Calculated properties

compound; symmetry; method; remark; result; experiment
Rb2LaNpTe4; P2/m; r2SCAN+rVV10; -; "hole effective mass at 3° from the a* axis 1.9 mₑ; hole effective mass along b 3.4 mₑ; mh* (3° from c) 6.3 mₑ"; -
orthorhombic Ba2TaMoN5; Cmc21; DFT-r2SCAN; -; "number of electrons in occupied 2p states per N atom 4.2; centre of gravity of the occupied N 2p states with respect to the top of the valence band -2.23 eV"; -
tetragonal Cs2TlHg2F7; I4/mmm; DFT-HSE06; -; theoretical VBM–CBM gap 3.57 eV; -
orthorhombic Mg2Pd5Sb; Pbam; DFT-r2SCAN; -; electronic DOS at the Fermi energy 0.39 per eV per atom; -
monoclinic NaC6O2Br4; P21/c; r2SCAN+rVV10; -; electron effective mass along b 1.7 mₑ; -
tetragonal La2Cu3ZnAl4; P-4m2; DFT-r2SCAN; -; "imaginary part of the dielectric constant due to interband transitions at 0.5 eV 67; imaginary part of the dielectric constant due to interband transitions at 0.75 eV 39; imaginary part of the dielectric constant due to interband transitions at 1 eV 29; imaginary part of the dielectric constant due to interband transitions at 1.25 eV 20; imaginary part of the dielectric constant due to interband transitions at 1.5 eV 16; imaginary part of the dielectric constant due to interband transitions at 2 eV 15"; -
C10H6F2N4; P-1; r2SCAN+rVV10; -; cell volume per atom 9.9 Å³/atom; volume 10.78 Å³/atom (293 K, diffraction)
monoclinic CaMnF5; C2/c; r2SCAN+U; -; magnetic moment per atom 0.00 μ_B/atom; -
rhombohedral CuScTe2; R3m; r2SCAN+rVV10; -; electron effective mass m* 0.62 mₑ; -
orthorhombic SnB2S4; Cccm; DFT-r2SCAN; -; electron effective mass m* 0.88 mₑ; -
Y3Ag2Zn7; R-3m; DFT-r2SCAN; -; ρλ product along the least favorable axis 15.8 ×10⁻¹⁶ Ω m²; -
Ca5Ga2Ge; I4/mcm; DFT-r2SCAN; -; "Js 0.033 T; spin polarization P at the Fermi energy 18 %"; -
hexagonal SrMgPt; P-62m; DFT-r2SCAN; metallic, and in good metals electrons carry most of the heat; "B/G 2.16; longitudinal sound velocity 3.63 km/s; shear wave velocity 1.94 km/s; Debye sound velocity vD 2.17 km/s; Debye temperature 224 K; minimum lattice thermal conductivity 0.50 W/m·K"; -
rhombohedral NiCu; R-3m; DFT-r2SCAN; -; ρλ product along the least favorable axis 13.7 ×10⁻¹⁶ Ω m²; -
Zn2AsCl; I-42d; DFT-r2SCAN; -; "electric field gradient Vzz at Zn -13.2 ×10²¹ V/m²; Zn quadrupolar asymmetry parameter ηQ 0.26; magnitude of e²qQ/h at the Zn site 38.9 MHz; highest nuclear quadrupole resonance frequency of zinc 11.5 MHz; electric field gradient Vzz at As -0.25 ×10²¹ V/m²; As quadrupolar asymmetry parameter ηQ 0.00"; -
Rh3Si; I4/mcm; DFT-r2SCAN; -; dNN(Rh–Si) 2.40 angstrom; -
monoclinic Ti2Mo2C3; C2/m; DFT-r2SCAN; -; 46 component of the elastic stiffness tensor in Voigt notation -3.7 GPa; -
Sc2Rh3Pt3; Pmmm; DFT-r2SCAN; -; "mean Bader charge on scandium atoms 1.66 e; mean Bader charge on rhodium atoms -0.36 e; mean Bader charge on platinum atoms -0.75 e"; -
monoclinic LaNiTeO6; C2; r2SCAN+U; -; "effective mass of holes at an angle of 14° to [10−1] 4.0 mₑ; hole effective mass along b 5.8 mₑ; effective mass of holes at an angle of 14° to [101] 6.3 mₑ"; -
orthorhombic Ta6NbW5; Immm; DFT-r2SCAN; -; "plasma energy ħω_p 6.90 eV; rms band velocity at the Fermi level 6.05 ×10⁵ m/s; product of resistivity and mean free path 6.86 ×10⁻¹⁶ Ω m²; ħω_p,min 6.45 eV; Drude plasma energy (maximum over directions) 7.70 eV; ρλ along the most favorable axis 5.59 ×10⁻¹⁶ Ω m²"; -
MgH2Se2O8; P21/c; DFT-r2SCAN; -; "valence-band hole effective mass at an angle of 18° to a 3.1 mₑ; hole effective mass along b 3.3 mₑ; mh* (18° from c*) 11 mₑ"; -
monoclinic Ca2MgSi2O7; P21/c; DFT-r2SCAN; -; bulk modulus B 67 GPa; Ca2MgSi2O7 (akermanite, normal (N) structure): bulk modulus 93.5 GPa (zero-pressure value from Birch-Murnaghan fit to high-pressure N structure, K' = 4, synchrotron powder diffraction)
FeV4S8; P63/mmc; DFT-r2SCAN; -; magnetic moment per atom 0.00 μ_B/atom; -
YHfCoAs2; P63mc; DFT-r2SCAN; -; "bandgap pressure coefficient αP -6.7 meV/GPa; theoretical V(dE_g/dV) 0.81 eV; theoretical volume deformation potential of the minimum direct band gap 0.83 eV; bulk modulus 120 GPa"; -